| formula | symmetry | system | theory | remark | result | expt. |
|---|---|---|---|---|---|---|
| IrPt2TiSi4 | Pm, No. 6 | - | MACE-MPA-0 (machine-learned potential) | - | ΔHf -0.66 eV/atom | - |
| SnSi3Ge4 | P-4m2 | - | PET-MAD-S 1.6 (machine-learned potential) | - | mean atomic volume 23.1 Å³/atom | - |
| Sr2InVO6 | Fm-3m, No. 225 | - | CHGNet 0.3.0 (machine-learned potential) | - | mean atomic volume 13.1 Å³/atom | - |
| MgNiCr4O8 | F-43m | - | GGA-PBEsol | doubtful: a reported test of magnetic order or of stability may not show what is said of it | net magnetization 0.92 Bohr magnetons per atom | - |
| Li2FeNiO4 | I-4m2, No. 119 | - | SevenNet-0 (machine-learned potential) | - | elastic modulus C44 54.40 GPa; Poisson's ratio νH in the Hill approximation 0.290; aggregate compressional wave velocity VP 5.750 km/s; isotropic aggregate VS 3.125 km/s; θD from elastic constants 499.4 K | - |
| KRbAl2Ge2O8 | P3, No. 143 | (0001) in-plane biaxial strain of +3% | GGA-PBEsol | - | energy relative to the unstrained structure 8.232 meV per atom; mean in-plane stress σ∥ (positive = tensile) 2.905 GPa | - |
| delta-tantalum(III) nitride | - | - | PBE+SOC | - | calculated Eg 0.00 eV | band gap 0 eV (NaCl type, a metal, no gap) |
| rock salt zirconium(III) nitride | Fm-3m, No. 225 | - | GGA-PBEsol | - | D(E) averaged from about 0.2 eV below to about 0.2 eV above EF 0.326 states/eV per atom; average band velocity magnitude at EF 10.37 10⁵ m/s; isotropic shear modulus μ (Hill approximation) 161.9 GPa; E_Hill 404.9 GPa; elastic modulus C12 110.1 GPa; elastic modulus C44 124.0 GPa | shear modulus 160 GPa, Young's modulus 510 GPa (fcc), C12 88 GPa (295 K, neutron scattering), C44 138 GPa (rock salt) |
| Al2SeS | P-6m2 | +1.6% biaxial strain in the (0001) plane, other dimensions held | PBEsol0 | - | calculated Eg 2.59 eV | - |
| SnPbO2 | Cmc2_1, No. 36 | - | rev-vdW-DF2 | - | mean atomic volume 18.2 Å³/atom | - |
| cubic perovskite yttrium monoaluminate | - | - | optB88-vdW | - | conduction-band effective mass 0.47 m_e | - |
| Pd4GeSi3 | Pm, No. 6 | - | GGA-PBE | - | mean atomic volume 15.5 Å³/atom | - |
| InAlN2 | P3m1 | - | r²SCAN | - | mean atomic volume 12.9 Å³/atom | - |
| MnNiSb6 | C2/m, No. 12 | - | PET-OMat-S (machine-learned potential) | - | frequency of the lowest Γ-point optical mode (negative values denote imaginary frequencies) 65.39 1/cm | - |
| MgZnNF | P-6m2, No. 187 | - | HSE | - | calculated lowest direct band-gap energy E_dir 1.060 eV | - |
| IrCo2Ni | P3m1 | +1% uniaxial strain along [1-100] | PET-OMat-S (machine-learned potential) | - | energy relative to the unstrained structure 1.140 meV per atom; σ_uniaxial (tensile > 0) 2.993 GPa | - |
| rock salt cadmium monosulfide | - | - | optB88-vdW | - | ΔHf -0.75 eV/atom | CdS (P63mc): formation enthalpy -161.9 kJ/mol (single crystal, 298 K) |
| hexagonal lanthanum sesquioxide | - | - | PBE+D3(BJ) | without LO-TO splitting | highest Γ-point phonon frequency 436 1/cm | highest zone-centre phonon 408 cm⁻¹ (single crystal, Raman spectroscopy) |
| ZnSnSi2O7 | C2, No. 5 | - | mBJ | - | calculated Eg 4.67 eV | - |
| MgCd4ZnTe6 | Cm, No. 8 | (001) in-plane biaxial strain of +1% | r²SCAN | - | calculated lowest direct band-gap energy E_dir 1.403 eV | - |
| NbMnCoAl | F-43m | -1% biaxial strain in the (001) plane | r²SCAN | without LO-TO splitting | highest Γ-point phonon frequency 352 1/cm | - |
| KBeN | Cmce, No. 64 | - | GGA-PBEsol | - | frequency of the lowest Γ-point optical mode (negative values denote imaginary frequencies) 79.49 1/cm | - |
| L12 NbCo3 | - | - | GGA-PBE | - | D(E) averaged from about 0.2 eV below to about 0.2 eV above EF 0.963 states/eV per atom; average band velocity magnitude at EF 2.638 10⁵ m/s; isotropic shear modulus μ (Hill approximation) 135.4 GPa; E_Hill 342.6 GPa; elastic modulus C11 374.3 GPa; elastic modulus C12 177.8 GPa | - |
| cubic LaFeO3 | Pm-3m | at 6 GPa | WC | doubtful | largest local spin magnetic moment μ_spin 2.353 Bohr magnetons | LaFeO3 (Pnma) at ambient pressure: ordered moment 3.77 μB (powder, for Fe, time-of-flight neutron diffraction) |